SnMoN₂Br₂ (space group P-6m2, no. 187) was studied in PBE, where its volume equals 22.1 Å³ per atom.
Pb₄SnS₃Te₂ (space group I4mm, no. 107) (+2% strain applied along the [110] axis) was studied in PET-MAD-S 1.6 (machine-learned potential), where its volume equals 30.4 Å³ per atom.
Within PBE+D3, BiS2 (space group C2/m) is found to have a volume of 24.6 Å³ per atom.
Within PBEsol, the calcium zinc phosphide CaZn₂P₂ (space group P-3m1, no. 164) (-1% strain applied along the [0001] axis) is found to have a theoretical band gap of 0.70 eV.
the iron antimonide FeSb₂ (space group Pnnm, no. 58) (biaxially strained by -1.5% in the (010) plane) was studied in PBEsol (remark: doubtful), where its density of states within about 0.2 eV of the Fermi level equals 0.390 states/eV per atom.
ordered Ge₀.₅Si₀.₅O₂ (space group P2₁, no. 4) was studied in HSE06@PBE, where its theoretical smallest direct gap equals 5.912 eV.
the lanthanum iron aluminum oxide La₂FeAlO₆ (space group P4/mmm, no. 123) was studied in PET-OMat-S (machine-learned potential), where its volume equals 11.3 Å³ per atom.
Within PBEsol, GaSc₂BN₄ (space group Pm, no. 6) is found to have a density of 4.561 g/cm³, a mean distance to the nearest neighbour of 1.790 Å, a lattice constant a of 4.585 Å, a lattice constant b of 3.038 Å, a lattice constant c of 5.924 Å and a β of the conventional cell of 91.85 °.
Within SevenNet-l3i5 (machine-learned potential), the titanium vanadium oxide TiVO₄ (space group I-4m2, no. 119) (remark: without LO-TO splitting) is found to have a top optical phonon of 489 cm⁻¹.
ZnGeN₂ (space group P3m1, no. 156) (biaxially strained by +0.75% in the (0001) plane) was studied in PET-OMat-S+D3(BJ) (machine-learned potential) (remark: without LO-TO splitting), where its top optical phonon equals 746 cm⁻¹. Experiment gives unstrained ZnGeN2 (Pna21) a highest zone-centre phonon of 785.9 cm⁻¹ (single crystal, polarized micro-Raman).
the V-Zr compound VZr (space group Pm-3m, no. 221) (+2.4% strain applied along the [001] axis) was studied in PBEsol+SOC, where its theoretical band gap equals 0.00 eV.
the strontium barium titanium oxide SrBaTi₂O₆ (space group P4/mmm, no. 123) (at the lattice parameters of SrBaHf₂O₆) was studied in GW (G0W0@PBE), where its theoretical band gap equals 2.42 eV. Experiment gives Ba0.5Sr0.5TiO3 (alloy, Pm-3m) an optical gap of 3.96 eV (film).